Calculated properties

HSE predicts that InGaB2As4 [Amm2] (on the lattice of InGaB2P4) has a lowest optical phonon at the zone centre (negative if imaginary) of 14.10 cm⁻¹.
PET-OMat-S (machine-learned potential) predicts that scheelite-type CaMoO₄ has a volume of 13.4 Å³/atom. Measurements on CaMoO4 (I41/a) find a volume of 12.99 Å³/atom (298 K, diffraction).
r²SCAN gives GdNaSe₂ [No. 166] (-2.4% biaxial strain in (0001), no Poisson relaxation) a largest spin moment on one atom of 7.017 μB, an energy relative to the unstrained cell of 11.38 meV/atom and a mean in-plane stress, positive in tension of -3.063 GPa.
DD-RSH-CAM predicts that Br₆CsLi₄Rb [No. 12] (cell parameters taken from CsRbLi₄Cl₆) has a theoretical band gap of 7.46 eV.
r2SCAN+D4 predicts that HO₄Rb₃Se [No. 215] has a volume of 21.7 Å³/atom.
r²SCAN predicts that MgZn3O4 [Amm2] (remark: without LO-TO splitting) has a top optical phonon of 594 cm-1.
SevenNet-0 (machine-learned potential) gives Au₂NiZn₃ [No. 123] (remark: doubtful: it relaxed to a cell whose proportions differ from the given one's by over 8%; without LO-TO splitting) a top optical phonon of 157 cm-1.
MACE-MPA-0 (machine-learned potential) predicts that GePbSn₈ [No. 83] (remark: doubtful: it relaxed to a cell whose proportions differ from the given one's by over 8%) has an elastic Debye temperature of 92.02 K.
PBEsol+SOC predicts that AlCrS₃ [No. 36] has a largest spin moment on one atom of 2.881 μB and a largest orbital moment on one atom, in size of 0.022 μB.
GGA-PBEsol gives AgPt₂SnSr [No. 119] an energy of formation of -0.54 eV/atom.
HSE06+BSE gives beta-N₄Si₃ a refractive index at 589 nm with excitons of 2.145. Experimentally, N4Si3 (P63/m) has a refractive index of 2.05 (β, at 589 nm, least principal value).
GGA-PBEsol gives C₄HfSi₃ [No. 160] a lowest optical phonon at the zone centre (negative if imaginary) of 48.31 cm⁻¹.
PET-MAD-S 1.6 (machine-learned potential) predicts that Ga₂InPSb₂ [No. 8] has a shear modulus (Hill average) of 29.90 GPa, a Young's modulus (Hill average) of 75.25 GPa, a Poisson's ratio (Hill average) of 0.259, a Vickers hardness (empirical estimate) of 4.514 GPa, a longitudinal speed of sound in a polycrystal of 4.155 km/s and a transverse speed of sound in a polycrystal of 2.371 km/s.
GGA-PBEsol gives ZrGe2 [P6222] (remark: without LO-TO splitting) a top optical phonon of 237 cm-1.
GGA-PBEsol gives HfPV [No. 189] an elastic constant C13 of 130.2 GPa, an elastic constant C33 of 255.9 GPa, an elastic constant C44 of 146.6 GPa, a largest spin moment on one atom of 0.641 μB, a Poisson's ratio (Hill average) of 0.258 and a longitudinal speed of sound in a polycrystal of 5.767 km/s.
HSE predicts that GaGdO₃ [No. 12] (remark: doubtful: the cell and its end members may not have kept one structure) has an energy of mixing from Ga2O3 and Gd2O3 in the C2/m structure of 137.6 meV/atom.